Simulation summary

| formula | symmetry | system | theory | result | experimental value |
|---|---|---|---|---|---|
| sodium lithium niobium oxide NaLi₂NbO₄ | P2₁/m | - | r2SCAN | formation energy -2.52 eV per atom | - |
| CuHgPS₄ | Pc | - | r2SCAN+rVV10 | density 4.98 g/cm³; energy above competing phases -6 meV/atom; cohesive energy 3.27 eV/atom | - |
| Sr₂Mn₂CuAs₂O₂ | I4̄m2 | - | r2SCAN | magnetic moment 0.01 μB per atom | - |
| uranium platinum boride UPt₂B | P6₂22 | - | r2SCAN | volume 17.0 Å³ per atom | - |
| FeSi-type OsSi | P2₁3 | - | PBE | magnetic moment 0.00 μB per atom | - |
| lithium iron aluminum oxide LiFe₄AlO₈ | C2/m | - | r2SCAN | volume 9.9 Å³ per atom | - |
| intermetallic Cs₃Bi₂ | P6₃mc | - | PBEsol | volume 48.2 Å³ per atom | Cs3Bi2 (C2/c): volume = 50.91 Å³/atom (293 K, diffraction) |
| BaFe₂TeSe₂ | Pm | - | r2SCAN | density 5.45 g/cm³; cohesive energy 4.12 eV/atom | - |
| barium praseodymium niobium oxide Ba₂PrNbO₆ | P2₁/c | - | r2SCAN | density 6.25 g/cm³; energy above competing phases -20 meV/atom | Ba2PrNbO6 (Fm-3m): density = 6.462 g/cm³ |
| cesium manganese vanadium chloride Cs₂MnVCl₆ | Fm3̄m | - | PBE | formation energy -1.51 eV per atom | - |
| B2 MnNi | - | - | r2SCAN | density 7.57 g/cm³; cohesive energy 4.23 eV/atom; states at Fermi level 0.507 per eV per atom | - |
| Ni(OH)₂ | Cm | - | r2SCAN+rVV10 | formation energy -1.14 eV per atom | Ni(OH)2 (P-3m1): formation enthalpy = -529.7 kJ/mol (298 K) |
| zinc beryllium sulfide ZnBe₄S₅ | R3m | - | HSE06 | calculated band gap 3.45 eV | - |
| radium lutetium copper selenide RaLuCuSe₃ | P2₁/m | - | r2SCAN | volume 27.4 Å³ per atom | - |
| intermetallic ScFe₆Ga₆ | Immm | - | PBE | magnetic moment 0.83 μB per atom | - |
| Cu3PO4 | R3c | - | r2SCAN | formation energy -1.23 eV per atom | - |
| nickel bismuth sulfide Ni₃Bi₂S₂ | I2₁3 | double counting: fixed, kelvin: 600 | PBEsol+DMFT at 600 K with a fixed double counting, paramagnetic | paramagnet's gap by DMFT 0.0 eV; mass enhancement by DMFT 1.1; electronic heat capacity coefficient γ by DMFT, per formula unit 5.0 mJ/(mol K²); paramagnet's largest lasting local moment along one axis by DMFT 0.0 μB; largest instantaneous local moment along one axis by DMFT 0.99 μB | Ni3Bi2S2 (C2/m): band gap = 0 eV (a metal, no gap) |
| Ca2CoO4 | I4/mmm | transition: Néel | PBE force theorem, mean field | mean-field Néel temperature by the force theorem 716 K | - |
| scheelite GdVO₄ | - | - | r2SCAN | magnetic moment 0.00 μB per atom | - |
| cesium indium selenide CsInSe₂ | Immm | - | r2SCANh | volume 39.3 Å³ per atom | - |
| yttrium nickel silicide Y₃Ni₄Si₄ | Immm | - | r2SCAN | formation energy -0.85 eV per atom | - |
| sodium silver palladium fluoride Na₅AgPdF₈ | Immm | - | r2SCAN | largest atomic moment 1.36 μB; magnetisation 0.00 T; lead of parallel spins over the best other order -21 meV per magnetic atom | - |
| radium barium chloride RaBa₂Cl₆ | P3̄m1 | - | r2SCAN+rVV10 | volume 33.1 Å³ per atom | - |
| potassium iron telluride KFeTe₂ | I4̄m2 | - | r2SCAN+rVV10 | formation energy -0.54 eV per atom | - |